Simulation summary

YPt2Al in R-3m, #166 by optB88-vdW -> DOS near EF (about ±0.2 eV) 0.478 states/eV per atom, average band velocity magnitude at EF 6.284 10⁵ m/s
Mn3Pt in Pm-3m by AM05 -> DOS near EF (about ±0.2 eV) 1.281 states/eV per atom, average band velocity magnitude at EF 3.342 10⁵ m/s, spin polarisation in the vicinity of the Fermi level 15.30 %, maximum atom-resolved spin moment 0.511 Bohr magnetons; vs measured: ordered moment 3 μB (for Mn, give or take 0.3, at 77 K, by neutron diffraction, on a powder)
Zr2MnZn3 in R-3m by OFR2 -> net magnetic moment μ 0.0 μB/atom
IrRu2 in Immm, #71 by r²SCAN+SOC -> atomic volume 14 Å³/atom
TiPdGe in F-43m, +1.5% biaxial strain in the (110) plane by PET-OMat-S (machine-learned potential) (remark: without LO-TO splitting) -> highest-frequency Γ mode without LO–TO splitting 239 1/cm
HfZrZnIn in I4/mmm, #139 by PET-OMAD-S (machine-learned potential) -> speed of sound (shear waves, polycrystal) 2.195 km/s, θD from the mean sound velocity 272.3 K
K2Li2ZrTe4 in C222, #21 by optB88-vdW -> atomic volume 34 Å³/atom
RbLi2YCl6 in R-3, #148, [0001]–[1-100] shear strain: +5.4% by PET-OMAD-S (machine-learned potential) -> lowest Γ-point phonon frequency excluding acoustic modes (imaginary reported as negative) -48.36 1/cm